First-principles data

Calculations on Si2S3 [R-3, No. 148] with r2SCAN+rVV10 yield a mean atomic volume of 23 Å3/atom.
With DFT (r2SCAN), we obtain for hexagonal Gd2O3 [P-3m1] a mean atomic volume of 14 Å3/atom. Experimentally, Gd2O3 (Ia-3) has a volume of 15.70 Å³/atom (diffraction).
Calculations on ZrTiInC [P63mc, No. 186] with DFT-PBEsol yield a mean atomic volume of 16 Å3/atom.
Calculations on Re2IrGaGe4 [P-4n2, No. 118] with DFT (r2SCAN) yield a mean atomic volume of 15 Å3/atom.
Calculations on Rb4Pd2PoSe2S [Pmma, No. 51] with vdW-DF3-opt2 yield a mean atomic volume of 30 Å3/atom.
With rev-vdW-DF2, we obtain for Na2N [Cmm2, No. 35] a mean atomic volume of 24 Å3/atom.
Calculations on GaGeSe [P63mc, No. 186] with r2SCAN+rVV10 yield a mean atomic volume of 24 Å3/atom.
Calculations on ZnBeS2 [I-42d] with r2SCAN+rVV10 yield a mean atomic volume of 17 Å3/atom.